According to HSE06, trigonal Br7SSc3 (P3m1) has a theoretical band-gap energy of 3.64 eV.
According to PBE, rhombohedral CaCO3 (calcium carbonate) (R32) has a theoretical band-gap energy of 5.05 eV.
In the lab, BiTeBr (P3m1) shows a band gap of 0.62 eV. At the HSE06 level, trigonal BiTeBr (bismuth tellurium bromide) (P3m1) shows a theoretical band-gap energy of 1.73 eV.
According to HSE06, trigonal Au2Cs3N3 (P-3m1) has a theoretical band-gap energy of 2.68 eV.
At the r2SCANh level, hexagonal B2Mg9N8 (P63/mmc) shows a theoretical band-gap energy of 2.58 eV.
According to DD-r2SCANH with spin-orbit coupling, cubic F6LuSc (Fm-3m) has a theoretical band-gap energy of 13.25 eV.
According to HSE06, Yb2AlTaO6 (Fm-3m) has a theoretical band-gap energy of 2.35 eV.
At the vdW-DF-cx level, orthorhombic BrFSn (Pnma) shows a theoretical band-gap energy of 2.73 eV.
At the PBE level, orthorhombic Ga4Pt4Y3 (Immm) shows a theoretical band-gap energy of 0.00 eV.
At the PBE level, tetragonal NiTaW3 (P4/nmm) shows a theoretical band-gap energy of 0.00 eV.
At the r2SCAN+U level, Rb4NiO5 (P-1) shows a theoretical band-gap energy of 0.12 eV.
According to an optimally tuned hybrid with spin-orbit coupling, Bi2MgTiO6 (R3) has a theoretical band-gap energy of 3.89 eV.
According to HSE06, inverse spinel cupric ferrite (Imma) has a theoretical band-gap energy of 2.31 eV.
At the HSE06 level, triclinic Fr4S5Sn2 (P-1) shows a theoretical band-gap energy of 3.03 eV.
According to r2SCAN, tetragonal AlEuHRh (P4/nmm) has a theoretical band-gap energy of 0.00 eV.
At the r2SCAN level, BaTe2O7 (Imma) shows a theoretical band-gap energy of 1.57 eV.
At the HSE06 level, orthorhombic HfS4Zr (Imma) shows a theoretical band-gap energy of 1.22 eV.
At the HSE06 level, orthorhombic F2HLuO (Pnma) shows a theoretical band-gap energy of 7.50 eV.
At the HSE06 level, trigonal I6SnSr2 (P-3m1) shows a theoretical band-gap energy of 2.38 eV.
As measured, CuAlS2 (chalcopyrite, I-42d) has a band gap of 3.5 eV (direct). According to HSE06, trigonal CuAlS2 (copper aluminium disulphide) (P3m1) has a theoretical band-gap energy of 2.30 eV.
According to HSE06, rhombohedral Hf2Os3Sb2 (R3m) has a theoretical band-gap energy of 0.52 eV.
Measurements on Bi4GeTe7 (P-3m1) find a band gap of 0.22 eV (0 K, intrinsic conductivity against temperature). According to HSE06, trigonal Bi4GeTe7 (P-3m1) has a theoretical band-gap energy of 0.95 eV.
According to HSE06, trigonal CuLuP2Se6 (P-31c) has a theoretical band-gap energy of 1.85 eV.
Measurements on CsMgI3 (CsNiCl3 type, P63/mmc) find a band gap of 4.8 eV (approximate value). At the HSE06 level, cubic CsMgI3 (cesium magnesium triiodide) (Pm-3m) shows a theoretical band-gap energy of 2.16 eV.